At the DFT-PBE level, B2 Sc1 V1 (P21/m) shows a mean density of states in a window of roughly ±0.2 eV centred on E_F of 0.631 states/eV per atom.
At the DFT-PBE level, Cl substituting for S in a sheet of TiSTe (under +3% of biaxial strain in its plane, 1 in 12) (remark: doubtful: it includes the strain energy of another functional's geometry) shows a ΔE_sub of -0.14 eV.
According to DFT-PBE, Si substituting for N (site 1 of 2) in N4 O1 S1 Ti4 (Cm) (1 in 12) has a calculated widest band gap in the vicinity of the Fermi level of 0.434 eV and a calculated energy of the lowest unoccupied state relative to the highest occupied state of 0.000 eV.
At the PBE+D3(BJ) level, the (11-20) surface plane of wurtzite GaAs (P63mc) (4.1 Å film) shows a calculated band gap of 1.81 eV. When bulk GaAs (zincblende, F-43m) is measured, the band gap is 1.42 eV (297 K, earlier measurement quoted from literature).
According to PET-OMat-S (machine-learned potential), Co1 Hf2 Ni2 Pt1 Si4 (Cm) has an E_form of -0.75 eV per atom.
At the DFT-PBE level, O substituting for As in a sheet of As1 B1 (1 in 16) (remark: doubtful) shows a total magnetic moment per cell of 0.999 Bohr magnetons.
According to DFT-PBEsol, Ba3 Ge1 O5 (I4/mcm) has a cell parameter a of 7.233 Å, a c-axis length of 11.59 Å, a calculated density of 6.186 g/cm3, an average nearest-neighbor distance of 2.177 Å and a mean interatomic distance between germanium and its 4 nearest neighbouring atoms of 1.769 Å. In experiments on Ba3 Ge1 O5 (tetragonal), the density is 5.79 g/cm³.
According to DFT-PBEsol, the (001) surface plane of Co1 Cu2 (I4/mmm) (16.5 Å film) has an average nearest-neighbor distance of 2.459 Å, a slab thickness between the outermost nuclei of 14.63 Å and a closest atom–atom distance of 2.459 Å.
According to AM05, the (111) surface plane of bcc Fe (Im-3m) (4.0 Å film) has a net spin moment of 2.63 μB per atom.
According to DFT-PBEsol, a neutral Zn vacancy in Mg2 O3 Zn1 (P-3m1) (under +3% of biaxial strain in the (0001) plane ({111} on the underlying cubic axes), 24-atom cell) has a total magnetic moment per cell of 2 Bohr magnetons and a maximum site-projected spin moment of 0.201 Bohr magnetons.
At the DFT-PBE level, Al1 Au1 La1 Mg1 (F-43m) shows a second-order elastic constant C44 of 18.81 GPa, a Poisson's ratio from the Hill-averaged bulk and shear moduli of 0.378, a longitudinal acoustic velocity (polycrystalline average) of 3.482 km s⁻¹, a transverse sound velocity v_t of the polycrystalline aggregate of 1.542 km s⁻¹ and a θ_D^el of 181.4 K.
At the HSEsol level, ordered Hf0.25Zr0.75O2 (I-42m) shows a calculated widest band gap in the vicinity of the Fermi level of 5.802 eV and a calculated energy of the lowest unoccupied state relative to the highest occupied state of 5.802 eV.
At the DFT-PBEsol level, the (11-20) surface plane of C1 P1 Ti1 W1 (R3m) (4.7 Å film) shows a work function of 4.41 eV.
At the DFT (r2SCAN) level, a neutral P-on-As antisite in Nb2AsP (Imm2) (under +2% of biaxial strain in the (001) plane ({001} on the underlying tetragonal axes), 36-atom cell, from the pure elements) shows an E_form of -0.48 eV.
At the DFT-PBE level, TiNbC (P3m1) shows a mean density of states in a window of roughly ±0.2 eV centred on E_F of 1.018 states/eV per atom and a ⟨v_F⟩ of 2.501 10⁵ m/s.
According to MACE-MPA-0 (machine-learned potential), the (001) surface plane of MnP-type PtSi (11.8 Å film) has a surface formation energy of 1.39 J m-2.
At the r2SCAN+D3(BJ) level, a two-dimensional crystal of ordered InTe0.5Se0.5 (remark: doubtful) shows a valence band maximum below the vacuum level of 5.83 eV.
At the PET-MAD-S 1.6 (machine-learned potential) level, the (11-20) surface plane of C1 Ge1 Si2 (R3m) (10.0 Å film) shows a surface formation energy of 0.55 J m-2.
At the DFT-PBEsol level, the (100) surface plane of Ge2 Si2 Ta1 Ti1 (C2) (8.5 Å film) shows an average nearest-neighbor distance of 2.561 Å, a slab thickness between the outermost nuclei of 6.788 Å and a closest atom–atom distance of 2.539 Å.
According to r2SCAN+D4, the (11-20) surface plane of alpha-LiAlO2 (R-3m) (8.4 Å film) has a valence band maximum below the vacuum level of 6.09 eV.
According to DFT (r2SCAN), Al1 Mn2 Sb1 Y2 (Amm2) (remark: doubtful: it includes the strain energy of another functional's geometry) has an E_form of -0.47 eV per atom.
At the HSE03 level, Zn substituting for Mg in Fe2 Mg1 O4 (Imma) (1 in 4) shows a calculated widest band gap in the vicinity of the Fermi level of 2.495 eV, a calculated energy of the lowest unoccupied state relative to the highest occupied state of 2.495 eV, a total magnetic moment per cell of 0.000 Bohr magnetons and a maximum site-projected spin moment of 4.207 Bohr magnetons.
According to DFT (LDA), the (001) surface plane of TiSi2-type TiGe2 (13.1 Å film) has a mean density of states in a window of roughly ±0.2 eV centred on E_F of 0.719 states/eV per atom.
According to DFT-PBEsol, HfNi5 (F-43m) has a cell parameter a of 6.580 Å. Experimentally, HfNi5 (F-43m) has a = 6.69 Å (fcc).
According to DFT (r2SCAN), a neutral Ti vacancy in TiNbAlC (P-3m1) (32-atom cell, from the pure elements) has an E_form of 5.92 eV.
At the DFT-PBEsol level, the (111) surface of Al2Ti (Fm-3m) (10.7 Å film) shows a calculated band gap of 0.00 eV.
At the hybrid DFT (HSE06) level, W4Se5Te3 (P3m1) shows a calculated widest band gap in the vicinity of the Fermi level of 0.932 eV and a calculated energy of the lowest unoccupied state relative to the highest occupied state of 0.932 eV.
According to DFT (r2SCAN), Ce substituting for La in La2Ti2O7 pyrochlore (1 in 8) (remark: doubtful: it includes the strain energy of another functional's geometry) has a ΔE_sub of 0.06 eV.
According to DFT-PBE, a two-dimensional crystal of ordered As2S1.5Se1.5 has a cell parameter a of 3.687 Å, a b of 9.546 Å, an average nearest-neighbor distance of 2.420 Å, a thickness d from the bottommost to the topmost atom of 5.754 Å and an average nearest-neighbor distance for sulfur atoms of 2.348 Å.
At the DFT-PBE level, CsTlP2S6 (Imm2) shows an average electron effective mass of 0.75 m_0.
At the DFT-PBEsol level, the (100) surface plane of ordered Zr0.6Ti0.4N (C2/m) (7.1 Å film) shows a work function of 2.88 eV.
At the DFT-PBEsol level, vanadium substituting for Ta in Co3 Mo1 Ni3 Ta1 (Amm2) (1 in 4) shows a mean density of states in a window of roughly ±0.4 eV centred on E_F of 0.811 states/eV per atom.